First-principles data

SO2 (space group Aea2), +0.8% uniaxial strain along [100] by rev-vdW-DF2 -> onset of strong absorption (10 per μm) 3.400 eV, reflectance at 589 nm 9.314 %, refractive index at 589 nm 1.879, extinction coefficient at 589 nm 0.000, refractive index at 193 nm 1.649, extinction coefficient at 193 nm 0.017 [measured: SO2 (Aea2): refractive index 1.48 (film, at 670 nm, 85 K, two-angle laser interferometry)]
TiWCSi (space group No. 160), biaxially strained by +2.4% in the (0001) plane by DFT-HSE06 -> calculated band gap 0.00 eV
Zr3ReAl3Si2 (space group P-62m), +1% uniaxial strain along [0001] by vdW-DF3-opt2 -> density of states within about 0.2 eV of the Fermi level 0.560 states/eV per atom
Ba₂PbTe₃ (space group No. 164) by DFT-r2SCAN -> volume 40.9 Å³/atom